Computed values

compound, space group, experiment, method, remark, volume [Å³/atom]
ordered In0.25Ga0.25Al0.5Sb, "I-42m, no. 121", -, SevenNet-0 (machine-learned potential), -, 32
SnGe, F-43m, -, DFT-PBEsol, -, 29
ordered ZnSn0.5Ge0.5N2, "Pc, no. 7", -, PET-OMAD-S+D3(BJ) (machine-learned potential), -, 12
ordered Si2.5Ge0.5C2, "P1, no. 1", -, GFN1-xTB (tight binding), -, 13
ordered YSc0.5In0.5N2, "R-3m, no. 166", -, PET-OMAD-S (machine-learned potential), -, 13
ordered In0.5Ga0.5P0.5Sb0.25As0.25, "Pm, no. 6", -, DFT (LDA), -, 25
ordered Ga0.6Al0.4As, "R3m, no. 160", -, DFT-PBE, -, 24
BaSi6, "Cmcm, no. 63", "volume 19.84 Å³/atom (293 K, diffraction)", DFT (LDA), -, 19
SbAs, "R3m, no. 160", SbAs (R-3m): volume 25.35 Å³/atom (diffraction), PET-OMat-S (machine-learned potential), -, 26
HfZr2Se6, "R-3, no. 148", -, r2SCAN+D3(BJ), -, 25
PtNiSi2, "Pmc21, no. 26", -, DFT (LDA), -, 13
zinc-blende GaAs, -, volume 22.59 Å³/atom (diffraction), GFN1-xTB (tight binding), -, 24
ordered Ga0.8In0.2As, "I-4, no. 82", -, PET-OMat-S (machine-learned potential), -, 25
cubic perovskite CaNiH3, -, volume 8.96 Å³/atom (diffraction), revPBE, -, 9
YInSc2Al2N6, C2, -, DFT-PBE, -, 11
PtPdSi2, "Pmn21, no. 31", -, DFT-PBEsol, -, 15
ordered Pt3Li3ZnSn0.5Ge0.5, "Fmm2, no. 42", -, DFT-PBEsol, -, 14
ordered Mg0.25Zn0.75O, "Pm, no. 6", -, DFT-r2SCAN, -, 12
LiNbO3-type NiTiO3, -, NiTiO3 (R-3): volume 10.08 Å³/atom (diffraction), rigid-ion Morse (force field), not the ground state, 10
Hf2Ti7, "Amm2, no. 38", -, DFT (LDA), -, 17
CoNiGe2, Pmn21, -, DFT-PBE, -, 13
ordered Cd0.6Zn0.3Hg0.1Se0.2Te0.8, "C2, no. 5", -, SevenNet-0 (machine-learned potential), -, 33
Au2Hg6SO3, "Pmm2, no. 25", -, PBE+D3(BJ), -, 21
Ba2SrPbTi4O12, "Cm, no. 8", -, MACE-MPA-0 (machine-learned potential), -, 13